[HSE06+D3] C2H4FNS (space group P-1) (remark: doubtful: two programs disagree under rev-vdW-DF2): unit-cell parameter c = 7.668 angstrom, shortest H–neighbor distance in the first coordination shell = 1.012 angstrom
[DFT-PBEsol] CoNi5Cu4 (space group P4/mmm), -1.6% uniaxial strain along [100]: unit-cell parameter c = 17.76 angstrom, calculated density = 9.459 g/cm³, average nearest-neighbor distance = 2.428 angstrom, shortest Ni–neighbor distance in the first coordination shell = 2.425 angstrom, largest Ni–ligand distance in the first coordination shell = 2.512 angstrom, average transverse strain = 0.504 %
[DFT-HSE06] BeO (space group P4_2/mnm), +1% isotropic strain within the (100) plane: unit-cell parameter c = 2.706 angstrom, calculated density = 2.892 g/cm³, average nearest-neighbor distance = 1.623 angstrom, shortest O–neighbor distance in the first coordination shell = 1.623 angstrom, largest O–ligand distance in the first coordination shell = 1.677 angstrom, perpendicular strain ε⊥ along the (100) normal = -0.696 % [lab value: unstrained BeO (β, P42/mnm): a = 4.75, c = 2.74 Å; unstrained BeO (β, tetragonal, P42/mnm): density = 2.69 g/cm³ (theoretical density, high-temperature phase)]
[DFT-HSE06] CaBi2O6 (space group P-31m), -1% isotropic strain within the (10-10) plane: unit-cell parameter c = 4.995 angstrom, calculated density = 7.013 g/cm³, average nearest-neighbor distance = 2.124 angstrom, shortest Bi–neighbor distance in the first coordination shell = 2.087 angstrom, largest Bi–ligand distance in the first coordination shell = 2.100 angstrom, perpendicular strain ε⊥ along the (10-10) normal = 0.780 %
[DFT-r2SCAN] β-MoGe2 (space group I4/mmm), -1.2% isotropic strain within the (100) plane: unit-cell parameter c = 8.093 angstrom, calculated density = 9.029 g/cm³, average nearest-neighbor distance = 2.645 angstrom, shortest Mo–neighbor distance in the first coordination shell = 2.684 angstrom, largest Mo–ligand distance in the first coordination shell = 2.734 angstrom, perpendicular strain ε⊥ along the (100) normal = 0.660 % [lab value: unstrained MoGe2 (β, I4/mmm): a = 3.313, c = 8.195 Å (X-ray diffraction); unstrained MoGe2 (β, MoSi2 type, I4/mmm): density = 8.91 g/cm³ (calculated from X-ray cell)]
[DFT-HSE06] Ba6MoWO12 (space group R-3), +2% isotropic strain within the (10-10) plane: unit-cell parameter c = 12.28 angstrom, calculated density = 5.762 g/cm³, average nearest-neighbor distance = 2.146 angstrom, shortest Ba–neighbor distance in the first coordination shell = 2.618 angstrom, largest Ba–ligand distance in the first coordination shell = 2.856 angstrom, perpendicular strain ε⊥ along the (10-10) normal = -1.976 %
[DFT-PBEsol] Ru2CuAl2Ga (space group I4/mmm) (remark: doubtful): unit-cell parameter c = 17.08 angstrom
[r2SCAN+D3(BJ)] C2H12F6N2Si (space group C2/c) (remark: doubtful: two programs disagree under rVV10): unit-cell parameter c = 9.169 angstrom
[DFT-PBEsol] B2PAs (space group R3m), +2.4% isotropic strain within the (10-10) plane: unit-cell parameter c = 16.50 angstrom, calculated density = 4.042 g/cm³, average nearest-neighbor distance = 2.003 angstrom, shortest As–neighbor distance in the first coordination shell = 2.042 angstrom, largest As–ligand distance in the first coordination shell = 2.125 angstrom, perpendicular strain ε⊥ along the (10-10) normal = -0.674 %
[DFT-r2SCAN] β′-TaRu, +0.5% isotropic strain within the (100) plane: unit-cell parameter c = 3.414 angstrom, calculated density = 14.76 g/cm³, average nearest-neighbor distance = 2.750 angstrom, shortest Ru–neighbor distance in the first coordination shell = 2.750 angstrom, largest Ru–ligand distance in the first coordination shell = 3.414 angstrom, perpendicular strain ε⊥ along the (100) normal = -0.464 % [lab value: unstrained TaRu (L1_0, P4/mmm): density = 14.83 g/cm³; unstrained TaRu (P4/mmm): a = 3.02, c = 3.37 Å (diffraction)]
[r2SCAN+rVV10] GeC (space group P6_3/mmc), [0001] axis strained uniaxially by -3.6% (remark: doubtful: two programs disagree under rev-vdW-DF2): unit-cell parameter c = 6.947 angstrom
[DFT-r2SCAN] BaCu2O2 (space group I4_1/amd), +1% isotropic strain within the (001) plane (remark: doubtful): unit-cell parameter c = 9.976 angstrom, shortest Ba–neighbor distance in the first coordination shell = 2.614 angstrom [lab value: unstrained BaCu2O2 (I41/amd): a = 5.722, c = 10.064 Å (diffraction)]
[DFT-PBEsol] rhombohedral perovskite LaCrO3, +3% isotropic strain within the (10-10) plane: unit-cell parameter c = 13.51 angstrom, calculated density = 6.818 g/cm³, average nearest-neighbor distance = 2.059 angstrom, shortest La–neighbor distance in the first coordination shell = 2.430 angstrom, largest La–ligand distance in the first coordination shell = 2.752 angstrom, perpendicular strain ε⊥ along the (10-10) normal = -3.480 % [lab value: unstrained LaCrO3 (R-3c): a = 5.53, c = 13.354 Å (diffraction); unstrained LaCrO3 (perovskite, Pnma): density = 6.74 g/cm³]
[DFT-r2SCAN] Rb2AgF5 (space group P4/mmm), -1% uniaxial strain along [100]: unit-cell parameter c = 4.365 angstrom, calculated density = 4.010 g/cm³, average nearest-neighbor distance = 2.269 angstrom, shortest Rb–neighbor distance in the first coordination shell = 2.962 angstrom, largest Rb–ligand distance in the first coordination shell = 3.039 angstrom, average transverse strain = 0.154 %
[DFT-r2SCAN] CaAuSb (space group P6_3mc), +2.4% isotropic strain within the (10-10) plane: unit-cell parameter c = 8.293 angstrom, calculated density = 7.615 g/cm³, average nearest-neighbor distance = 2.877 angstrom, shortest Au–neighbor distance in the first coordination shell = 2.711 angstrom, largest Au–ligand distance in the first coordination shell = 3.448 angstrom, perpendicular strain ε⊥ along the (10-10) normal = -1.554 %
[DFT-r2SCAN] IrGe4 (space group P3121), +1% uniaxial strain along [11-20]: unit-cell parameter c = 7.787 angstrom, calculated density = 9.116 g/cm³, average nearest-neighbor distance = 2.552 angstrom, shortest Ge–neighbor distance in the first coordination shell = 2.531 angstrom, largest Ge–ligand distance in the first coordination shell = 3.141 angstrom, average transverse strain = -0.281 % [lab value: unstrained IrGe4 (hexagonal, P3121): a = 6.211, c = 7.772 Å]